Simulation summary

According to PET-OMat-S (machine-learned potential), LaCuAgGe2 in I-4m2 (remark: without LO-TO splitting) has an ω_max(Γ) of 231 cm-1. According to revTPSS, Ti3In in Pm-3n, #223 (remark: doubtful: it includes the strain energy of another functional's geometry) has an E_f of -0.2 eV/atom. At the SCAN+rVV10 level, rock-salt strontium oxide shows a calculated band-gap energy of 3.7 eV. When it is measured, the band gap is 5.8 eV. According to DFT-HSE06, SrMg2Ag4 in I4/mmm, #139 has an E_f of -0.2 eV/atom. According to SevenNet-0+D3(BJ) (machine-learned potential), Zn2PN3 in Cmc21 (+2% biaxial strain in the (010) plane) has a cell volume per atom of 11 Å³ per atom. At the MACE-MPA-0 (machine-learned potential) level, ZnIn2GeO6 in R3, #146 (remark: without LO-TO splitting) shows an ω_max(Γ) of 602 cm-1. At the DFT-r2SCAN level, In3P2Sb in P-4m2, #115 shows a lowest ω_opt(Γ) (< 0 if imaginary) of 32.63 cm-1. At the MACE-MPA-0 (machine-learned potential) level, ordered W0.5Mo0.5Co in Cmmm, #65 shows a cell volume per atom of 13 Å³ per atom. According to DFT-r2SCAN, PbGeSi3 in R3m, #160 has a lowest ω_opt(Γ) (< 0 if imaginary) of 35.52 cm-1. At the LAK level, BeCd2ZnS4 in R3m, #160 (-1.2% [11-20] uniaxial strain) shows a calculated band-gap energy of 2.4 eV. At the DFT-r2SCAN level, Mo4Pt3Ir in Cmm2, #35 shows an E_f of -0.4 eV/atom. At the DFT-HSE06 level, AlCu in P6/mmm, #191 shows a cell volume per atom of 15 Å³ per atom. In experiments on AlCu (C2/m), the volume is 14.03 Å³/atom (diffraction). At the DFT-PBEsol level, IrLiIn2 in Fm-3m, #225 (keeping the IrRhIn2 lattice) shows an electrical resistivity at 300 K of 8 μΩ-cm. At the r²SCAN+rVV10 level, GeAs2Te4 in R-3m, #166 shows a calculated minimum direct band gap of 0.326 eV. At the AFQMC level, lithium fluoride in P6_3/mmc, #194 shows a cohesive energy Ec of 4.452 eV/atom. Measurements on LiF (NaCl structure, Fm-3m) find a cohesive energy of 4.26 eV per atom. At the TASK level, MoSiGe in P3_212, #153 (+1.5% biaxial strain parallel to (0001)) (remark: doubtful: the gap is so narrow that the bands may be crossed or inverted) shows a calculated band-gap energy of 0.1 eV. According to DFT-HSE06, CdAc2O4 in I4/mmm, #139 has a cell volume per atom of 17 Å³ per atom. According to r²SCAN+rVV10, magnesium metasilicate in P2_1/m, #11 has a harmonic average of the effective mass of holes over crystal directions of 4.771 m0. According to mBEEF, Ba3GeS5 in P-43m, #215 (remark: doubtful) has a harmonic average of the effective mass of holes over crystal directions of 1.088 m0. At the HSE12s level, LiSnBr3 in P21/m (+1.12% shear strain between [100] and [010]) shows a calculated minimum direct band gap of 3.505 eV. At the DFT-r2SCAN level, ordered In0.5Al0.5P0.5Sb0.5 in Pmm2, #25 (-2% biaxial strain parallel to (001)) shows a cell volume per atom of 27 Å³ per atom. According to DFT-r2SCAN, magnesium sesquicarbide in C2/m, #12 (remark: without LO-TO splitting) has an ω_max(Γ) of 1731 cm-1. According to DFT-r2SCAN, Sb2GaP3 in R3, #146 has a cell volume per atom of 25 Å³ per atom. At the DFT-r2SCAN level, Mg2AuAlTe4 in I-42m, #121 shows a density ρ of 5.106 g/cm3, an average nearest-neighbor distance of 2.690 Å, a unit cell dimension a of 6.370 Å, a unit cell dimension c of 12.55 Å and a ⟨d⟩ from the Au site to its 4 NNs of 2.778 Å. At the DFT-HSE06 level, ordered InAs0.2Sb0.8 in I-4, #82 shows an E_f of -0.2 eV/atom. At the DFT (LDA) level, Hf4AuSnN2 in P-6m2, #187 shows an electronic DOS in a window of about ±0.2 eV centered on the Fermi energy of 0.380 states/eV per atom. According to DFT-r2SCAN, Mg4Te3O in P-43m has a lowest ω_opt(Γ) (< 0 if imaginary) of 59.03 cm-1. According to DFT-HSE06, ScNbCo4 in F-43m, #216 has an electronic DOS in a window of about ±0.2 eV centered on the Fermi energy of 0.663 states/eV per atom. At the BEEF-vdW level, YMnNiGe2 in F222, #22 shows a magnetic moment of 0.7 μ_B/atom. At the MACE-MPA-0 (machine-learned potential) level, MoCd4 in Im-3m shows an E_f of 0.5 eV/atom. According to CHGNet 0.3.0 (machine-learned potential), Ta2O5 in Cmmm (+4.5% shear strain between [001] and [100]) has an E(ε) − E(0) of 4.116 meV atom⁻¹ and a σ_shear of 2.056 GPa. At the PET-OMAD-S (machine-learned potential) level, MgCd2Se2Te in Cm, #8 shows a cell volume per atom of 30 Å³ per atom.